First-principles data

1. Ir4Sb4TeS3 (space group R3), on the lattice of Ir4Bi4TeS3: revPBE0 strong optical absorption onset E_onset at 10 μm⁻¹ 2.807 eV, reflectivity at 589 nm 35.88 %, refractive index at 589 nm 3.988, imaginary refractive index (589 nm) 0.000, refractive index at 193 nm 2.210, imaginary refractive index (193 nm) 2.835
2. Ba5Cd (space group C2/m): PBEsol Debye temperature from elastic constants 120.6 K
3. Al8Au (space group I4/mmm), (100) biaxial strain, ε = +1.5%: r²SCAN mean atomic volume 16.2 Å³ per atom
4. Al2Se3 (space group I4_1md): MACE-MPA-0 (machine-learned potential) mean atomic volume 28.4 Å³ per atom; vs observed: Al2Se3 (Cc): volume 24.63 Å³/atom (diffraction)
5. hexagonal NNi3: PBEsol electronic density of states near the Fermi level (within about 0.2 eV) 0.596 states/eV per atom
6. Hf4TiMo (space group Amm2): OFR2 electronic density of states near the Fermi level (within about 0.2 eV) 1.145 states/eV per atom
7. N7Nb2Ti3V2 (space group R3m), under 5 GPa pressure: r²SCAN lattice constant a 2.982 angstrom, c 51.66 angstrom, mass density 6.628 g/cm³, nearest-neighbor distance averaged over all atoms 2.097 angstrom, d_min(Nb–first shell) 2.184 angstrom, longest Nb–X distance (X = first-shell neighbor) 2.201 angstrom
8. CdGeLi2Se3Te (space group Cm): LDA (remark: doubtful: it includes the strain energy of another functional's geometry) enthalpy of formation -0.65 eV atom⁻¹
9. RaZn2P2 (space group P-3m1), on the lattice of RaCd2P2: r²SCAN nearest-neighbor distance averaged over all atoms 2.690 angstrom, mean bond length between the Zn site and its 4 nearest neighbours 2.621 angstrom
10. CaNa3S4Y (space group P-43m): PBEsol enthalpy of formation -1.33 eV atom⁻¹
11. C6H8N2O2 (space group P21/c), +2.4% biaxial strain in the (001) plane, other dimensions held: r²SCAN+D3(BJ) (remark: doubtful: the cell may not be fully relaxed) average electron effective mass 2.70 mₑ
12. Al4AuGa2La (space group P4/mmm): r²SCAN enthalpy of formation -0.53 eV atom⁻¹
13. C8H10N2 (space group P2_1/c), under 8 GPa pressure: HSE06+D3(BJ) (remark: doubtful) average electron effective mass 1.17 mₑ
14. ordered Hf0.25Ti0.75O2 (space group Cm), (100) biaxial strain, ε = +1%: PBE0 calculated direct gap Eg,dir 4.747 eV
15. Cu2In4AsPSe4 (space group C222): PET-OMAD-S (machine-learned potential) lowest zone-center optical phonon frequency (negative if imaginary) 45.76 cm⁻¹
16. Ca2MoO5 (space group I4mm): AM05 average electron effective mass 3.92 mₑ
17. HfIrSn (space group Pnma): r²SCAN enthalpy of formation -0.59 eV atom⁻¹
18. Ag2Pd3Sn (space group Cmmm): OFR2 enthalpy of formation -0.28 eV atom⁻¹
19. Sr2HfPtO6 (space group C2/m), at 10 GPa: HSE06 calculated direct gap Eg,dir 3.722 eV
20. C2MoNb (space group P-6m2): r²SCAN calculated Eg 0.00 eV
21. YMn2C2 (space group I4/mmm), spins alternating (110) planes: LDA magnetic moment per atom 0.00 μ_B/atom
22. C30H36Br2N2O4 (space group P-1), under 1.5 GPa pressure: r²SCAN+D3(BJ) (remark: doubtful: two programs disagree under rVV10) lattice constant a 4.033 angstrom, length of lattice vector b 8.332 angstrom, c 18.36 angstrom; vs observed: C30H36Br2N2O4 (P-1): a = 4.681, b = 8.334, c = 18.206 Å (153 K, X-ray diffraction, on the paper's own axes)
23. Ag2O2Pd (space group Immm), +2% biaxial strain in (010), no Poisson relaxation: PET-MAD-S 1.6 (machine-learned potential) (remark: without LO-TO splitting) maximum zone-center phonon frequency (no LO-TO splitting) 492 cm⁻¹
24. Ti8Ge (space group I4/mmm), +2% uniaxial strain along [110], other dimensions held: r²SCAN nearest-neighbor distance averaged over all atoms 2.842 angstrom, d_min(Ge–first shell) 2.825 angstrom, longest Ge–X distance (X = first-shell neighbor) 2.934 angstrom
25. AsCs2F6Rb (space group Fm-3m), (110) biaxial strain, ε = -1.2%: MACE-MPA-0 (machine-learned potential) strain energy per atom 0.997 meV/atom, mean biaxial stress (tension positive) -0.614 GPa
26. Bi4CaCs4Mg2Sr (space group P1): sX-LDA calculated Eg 0.75 eV
27. Al4Hf2Y (space group I4/mmm), (001) biaxial strain, ε = -1.6%: r²SCAN (remark: doubtful: the average over energy may be far from the value at the Fermi level itself, and can even change the other way) electronic density of states near the Fermi level (within about 0.2 eV) 0.692 states/eV per atom
28. Mo2Nb4Ta3 (space group P-3m1), fixed Nb4W3Mo2 cell: r²SCAN nearest-neighbor distance averaged over all atoms 2.772 angstrom, first-shell ⟨d⟩ at the Ta site 2.931 angstrom
29. Cd2Y3 (space group P4/mmm), under 6 GPa pressure: HSE06 calculated Eg 0.00 eV
30. AsCoLa (space group I4_1md): LDA electronic density of states near the Fermi level (within about 0.2 eV) 0.972 states/eV per atom
31. ReTaTe4 (space group Pmmn): rev-vdW-DF2 enthalpy of formation -0.19 eV atom⁻¹
32. Na2SrCaMg2Si2N6 (space group C2): HSE06 (remark: doubtful) direction-averaged hole mass mh (harmonic mean) 1.463 mₑ